DFT results

formula; symmetry; system; functional; remark; result; observed
Ba2MnBi2; Ibam; -; r²SCAN+rVV10; -; volume 37.8 Å³ per atom; -
Mn2TeSe; R-3m; -; r²SCAN; -; net magnetic moment 0.00 μB per atom; -
Li6TaNbS8; F-43m; -; r²SCAN; -; volume 27.9 Å³ per atom; -
cubic Rb2Te; -; -; r²SCAN+rVV10; -; formation energy -1.19 eV per atom; -
Ba3In2S5Cl2; I4/mmm; -; r²SCAN+rVV10; -; "density 4.34 g/cm³; energy above competing phases 144 meV/atom; cohesive energy 4.31 eV/atom"; -
CoFe4GaO8; P2_1; -; r²SCAN+U; -; net magnetic moment 0.86 μB per atom; -
CaTiO3; R-3c; -; PET-MAD, harmonic (on a structure that the potential relaxed and DFT didn't); -; "lowest optical phonon at Γ (negative if imaginary) by a learned potential -117 cm⁻¹; highest phonon at Γ without the LO shift by a learned potential 828 cm⁻¹; lowest phonon among the waves that double the cell (negative if imaginary) by a learned potential 83 cm⁻¹; most imaginary phonon (negative, or 0 if there is none) by a learned potential -117 cm⁻¹; top of the phonon spectrum by a learned potential 858 cm⁻¹"; -
MnRh4Al3; Im-3m; -; GGA-PBE; -; formation energy -0.88 eV per atom; -
LiMgNbVO4; Pnma; -; r²SCAN; -; net magnetic moment 0.00 μB per atom; -
BaMn5Sb4; I-4m2; -; r²SCAN+rVV10; -; "gain of a non-collinear order over the lowest collinear one 4.3 meV per magnetic atom; gain of a non-collinear order with the crystal held 3.8 meV per magnetic atom; gain of a non-coplanar order over the lowest flat or collinear one 0.0 meV per magnetic atom; gain of the lowest order found, collinear or not, over the try's own 4.3 meV per magnetic atom; angle between the nearest spins that lie on no one line 168 °; net moment per magnetic atom with spins free to turn 0.49 μB"; -
Mn2RhGe2; P-6m2; -; a learned potential, which relaxed it where DFT didn't; -; "volume, as a learned potential alone relaxes it 16.04 Å³ per atom; formation energy, as a learned potential alone relaxes it -0.239 eV per atom; energy above rivals, as a learned potential alone relaxes it 114 meV per atom"; -
GaTeI7; Cm; -; HSE; -; theoretical band gap 1.71 eV; -
BaCaSi2O6; P4/mmm; -; r²SCAN; -; theoretical band gap 3.46 eV; -
YNiB2; Cmcm; -; r²SCAN; -; volume 11.6 Å³ per atom; -
K2AgBS3; C2/c; -; r²SCAN+rVV10; -; "density 2.69 g/cm³; energy above competing phases 57 meV/atom; cohesive energy 3.82 eV/atom"; -
PbO; R3m; -; HSE06+D3; -; volume 18.1 Å³ per atom; PbO (P4/nmm): volume = 19.68 Å³/atom (77 K, diffraction)
ZrMn6Fe2Sn4; P6/mmm; -; r²SCAN; -; formation energy 0.03 eV per atom; -
KLaHf2S6; P-31m; -; r²SCAN; -; "shear modulus 11 GPa; Young's modulus 28 GPa"; -
defect chalcopyrite ZnGa2Se4; -; -; HSE; -; theoretical least direct gap 2.58 eV; band gap = 2.2 eV (defect chalcopyrite, 298 K, approximate)
LiMnRe3O12; Pm; -; PBE+U; -; net magnetic moment 0.00 μB per atom; -
CsGaSnTe4; C2; -; r²SCAN+rVV10; -; net magnetic moment 0.00 μB per atom; -
Ba2TbSbO6; Fm-3m; -; HSE; 4f levels left out; theoretical band gap 5.76 eV; -
La3NiSb5; P6_3/mcm; -; r²SCAN; -; volume 27.6 Å³ per atom; -
ThMnCo4; F-43m; -; r²SCAN; -; "density 9.99 g/cm³; cohesive energy 4.74 eV/atom; states at Fermi level 1.37 per eV per atom"; -
Cs2S3; Cmc21; -; r²SCAN+rVV10; -; "density 3.60 g/cm³; energy above competing phases -38 meV/atom; cohesive energy 3.18 eV/atom"; density = 3.47 g/cm³
karrooite (MgTi2O5); -; -; G0W0 with the Bethe-Salpeter equation (from r²SCAN); -; "theoretical optical gap by G0W0 and the Bethe-Salpeter equation 4.25 eV; energy of the lowest direct exciton by G0W0 and the Bethe-Salpeter equation 4.30 eV; theoretical binding energy of the exciton that the optical gap counts 0.67 eV"; band gap = 3.4 eV (pseudobrookite)
LuMnCo4; Cmmm; double counting: fixed, kelvin: 1200; PBEsol+DMFT at 1200 K with a fixed double counting, paramagnetic; -; "paramagnet's gap by DMFT 0.0 eV; paramagnet's largest lasting local moment along one axis by DMFT 3.1 μB; largest instantaneous local moment along one axis by DMFT 3.33 μB"; -
W6FeP2; P-4m2; -; r²SCAN; -; "shear modulus 139 GPa; Young's modulus 357 GPa"; -
LuGeTaO6; P312; -; HSE; -; "theoretical least direct gap 5.22 eV; density 8.16 g/cm³; energy above competing phases 55 meV/atom"; -
VFeSb2; P-3m1; -; r²SCAN; -; "density 7.33 g/cm³; energy above competing phases 101 meV/atom; cohesive energy 3.64 eV/atom; states at Fermi level 0.63 per eV per atom"; -
α-PbO2-type SnO2; -; -; HSE; -; volume 11.8 Å³ per atom; SnO2 (P42/mnm): volume = 11.91 Å³/atom (diffraction)
CsPbCl3; C2/c; -; r²SCAN+rVV10; -; net magnetic moment 0.00 μB per atom; -